HSE06 gives RbTmW$_2$O$_8$ in P-3m1, No. 164 (remark: 4f moments left out) a net spin moment of 0.00 μ_B/atom.

the RPA on formation and cohesion (on r2SCAN's orbitals) predicts that CaB$_4$ in P4/mbm, No. 127 has an atomisation energy per atom within the random phase approximation (RPA) of 5.20 eV atom⁻¹ and a RPA energy of formation ΔE$_f$ of -0.42 eV atom⁻¹.

r²SCAN predicts that the (3-2-12) Ca$_3$GeN$_3$ surface in R-3, No. 148 has an ionization energy of 2.93 eV.

r2SCANh gives Sr$_2$FeAlO$_6$ in Fm-3m, No. 225 a ΔE$_f$ of -2.58 eV atom⁻¹.

r2SCAN+rVV10 gives PdSeI in P42/mmc a volumetric mass density of 6.53 g/cm^3, a decomposition energy (negative if stable) of -6 meV atom⁻¹, a cohesive energy of 3.15 eV atom⁻¹ and a density of states at the Fermi level of 0.28 per eV per atom.

DD-RSH-CAM with spin-orbit coupling predicts that BaIn2P2 in P63/mmc has a computed E$_{gap}$ of 0.76 eV.

r2SCAN+U gives Ni$_2$V$_2$O$_7$ in P2$_1$/c, No. 14 a bulk modulus B$_0$ of 116 GPa.

r²SCAN predicts that the (10-13) SrCa$_2$(CO$_3$)$_3$ surface in P31c, No. 159 (remark: perhaps lowered by a distortion) has an E$_{surf}$ of 0.81 J/m^2.

r2SCAN+rVV10 gives SrBeF$_4$ in P2$_1$/c, No. 14 an atomic volume of 12.1 Å³ per atom.

r²SCAN predicts that the (10-10) surface of Hf2GaN in P63/mmc has an E$_{surf}$ of 1.67 J/m^2.

r²SCAN gives the (1 0 2) BaZnPF surface in P4/nmm, No. 129 an E$_{surf}$ of 0.52 J/m^2.

DD-RSH-CAM with spin-orbit coupling predicts that Rb4OBr2 in I4/mmm has a computed E$_{gap}$ of 3.96 eV.

r²SCAN gives the (0001) Ag$_3$AsSe$_3$ surface in R3c, No. 161 an E$_{surf}$ of 0.24 J/m^2.

r²SCAN predicts that Al4SiC4 in Pnma has a computed minimum direct energy gap of 1.61 eV. Experimentally, Al4SiC4 (hexagonal wurtzite-type Al4SiC4, P63mc) has a smallest direct gap of 3.2 eV (phase modulated spectroscopic ellipsometry).

r²SCAN gives AlSbO$_4$ in Cmmm, No. 65 a bulk modulus B$_0$ of 226 GPa.

r2SCAN+U with independent particles and HSE06's gap, at 589 nm predicts that CaVO$_2$ in R-3m, No. 166 (gap: HSE06, wavelength: 589, thickness: 500) has a n at 589 nm (for ħω < direct E$_g$) of 2.21 and a birefringence Δn at 589 nm for a photon energy below the direct gap of 0.104.